Computed values

PbSnZr2Ba4O12 (space group I4/mmm); revPBE; CBM effective mass 0.25 m₀
L12 MnPt3 (space group Pm-3m), neutral Mn vacancy, 32-atom cell; PBE; near-Fermi-level density of states (DOS, window half-width ≈ 0.4 eV) 0.886 states/eV per atom; spin polarization near the Fermi level 20.73 %; total spin moment per cell 29.68 μB; largest atomic spin magnetic moment 3.850 μB
(100) Al3Cu2Ir surface (space group Cmmm), 8.4 Å slab; PBEsol; E_surf 1.4 J/m²
(0001) hcp Ag surface (space group P6_3/mmc), 7.1 Å slab; r2SCAN; nearest-neighbor distance averaged over all atoms 2.886 Å; slab thickness between the outermost nuclei 4.697 Å; minimum distance between any two atoms 2.886 Å
In2NP (space group P3m1), (11-20) surface, 3.8 Å film; PBE+D3(BJ); EA 3.7 eV
GaIn3Se2S2 (space group P3m1), V_S⁰ (site 1 of 2), cell size N_atoms = 32; HSE06@PBE (remark: doubtful); calculated largest Eg near the Fermi energy 0.918 eV
BaSrBiCl (space group P4/mmm), (110) surface, 9.9 Å film; r2SCAN; EA 2.5 eV
Sr2NbTiO6 (space group P4/mmm), neutral Sr vacancy, 30-atom cell, from the pure elements; MACE-MPA-0 (machine-learned potential); defect formation energy 2.8 eV
MoZrTeO8 (space group P3m1), two-dimensional structure, layer count 2; PBE+D3(BJ); calculated min. direct gap 3.191 eV
NbTa3Hf2C6 (space group Pm), O_C (site 2 of 6), substitution level 1/12; PBEsol; substitution energy E_sub -3.1 eV
CoZnBr4, two-dimensional structure; r2SCAN; lattice parameter a 3.749 Å; nearest-neighbor distance averaged over all atoms 2.597 Å; thickness between the outermost atoms 2.913 Å; mean bond length at the Co site for 6-fold coordination 2.594 Å; mean bond length at the Zn site for 6-fold coordination 2.614 Å
(10-11) CaAl2Si2-type Cd2BaAs2 surface, 10.4 Å slab; HSE06@PBE; IP 4.7 eV
Zn2SiGeN4 (space group Pc); PBEsol; V/N 11 Å³ per atom
(111) fluorite-type CoSi2 surface, 6.2 Å slab; PBE; E_surf 1.4 J/m²
(010) TiSiO4 surface (space group Cmmm), 9.4 Å slab; PBE; EA 6.8 eV
ferroelectric LiNbO3 (space group R3c), (11-20) surface, 7.7 Å film; PBEsol; E_surf 1.2 J/m²
Cr2S3 (space group R-3); PBE; calculated largest Eg near the Fermi energy 0.426 eV; calculated highest occupied to lowest unoccupied eigenvalue gap 0.426 eV [observed: band gap 0.98 eV (powder, UV-Vis absorption)]
ZnSiP2 (space group P3m1); PET-OMat-S (machine-learned potential); V/N 20 Å³ per atom
Tl2O (space group R-3m); r²SCAN+rVV10; CBM effective mass 0.17 m₀
Mo4Se3STe4, sheet; LDA; calculated Eg 1.4 eV
In3Sc6Y6Si2N13 (space group P1), widely separated impurity pair; PBEsol; defect–defect interaction energy (negative if attractive) -0.833 eV
Sn6VNb5Y (space group Cmm2); SCAN (remark: doubtful: it includes the strain energy of another functional's geometry); ΔEf -0.4 eV/atom
6H-CdI2 (space group P-3m1), sheet, 1 layer; PBE+D3(BJ); ΔEf -0.8 eV/atom
CdPbTe2 (space group R-3m), Cl_Te, substitution level 1/14; PBEsol; lattice parameter a 4.416 Å; lattice parameter c 21.16 Å; average bond length at the dopant site (6 nearest neighbors) 3.188 Å; ΔV/V (per-atom volumes) 0.266 %